Q: What does vdW-DF-C09 give for GaAlFe2La4C2 (No. 139)?
A: The calculated band gap is 0.00 eV.

Q: What does LDA give for a (010)-oriented NbAlSc2O7 surface (No. 8) (slab thickness = 13.3 Å)?
A: The calculated band gap is 3.66 eV.

In the lab, bulk Li2O (Fm-3m) shows a band gap of 8.0 eV.
Q: What does HSE give for a (110)-oriented antifluorite Li2O surface (slab thickness = 4.9 Å)?
A: The calculated band gap is 4.35 eV.

Experimentally, NbLaO4 (monoclinic fergusonite, C2/c) has a band gap of 4.35 eV (powder, UV-vis diffuse reflectance).
Task: estimate the DD-r²SCANH result for tetragonal NbLaO4.
Answer: calculated band gap 6.53 eV

Q: What does HSE give for the (010) surface of Au3Ge2 (P-1) (21.0 Å film)?
A: The calculated band gap is 0.00 eV.

Q: What does HISS give for Pb8Ru (No. 189)?
A: The calculated band gap is 0.00 eV.

Measurements on bulk KO3I (P1) find an optical gap of 4.02 eV (single crystal, 298 K, optical absorption edge).
Task: estimate the HSE06@PBE result for a (010)-oriented KO3I surface (No. 11) (slab thickness = 12.7 Å).
Answer: calculated band gap 4.65 eV

Task: estimate the MS-PBEl result for ZrAgInSn (Pmmm).
Answer: calculated band gap 0.00 eV

Task: estimate the r²SCAN+SOC result for Nb2HfSi2 (No. 127).
Answer: calculated band gap 0.00 eV

Task: estimate the HSE result for a (11-20)-oriented In2Rh3Mg surface (No. 164) (slab thickness = 8.9 Å).
Answer: calculated band gap 0.00 eV

Task: estimate the r²SCAN result for the (0001) surface of Ba4Zn2In (R-3m) (9.3 Å film).
Answer: calculated band gap 0.00 eV

Q: What does HSEsol give for AlMnV4 (No. 123)?
A: The calculated band gap is 0.00 eV.

Task: estimate the PBEsol+DMFT result for Ti2Cr2C3 (C2/m).
Answer: calculated band gap 0.00 eV

Q: What does PBEsol+D3(BJ) give for a (110)-oriented CsH2N surface (No. 11) (slab thickness = 9.6 Å)?
A: The calculated band gap is 1.77 eV.

Task: estimate the HSE result for the (101) surface of Ti5In4Al (P4/mmm) (8.7 Å film).
Answer: calculated band gap 0.00 eV

Task: estimate the HSE06+D3(BJ) result for a two-dimensional crystal of Ta7Se12 (No. 12) (2-layer).
Answer: calculated band gap 0.00 eV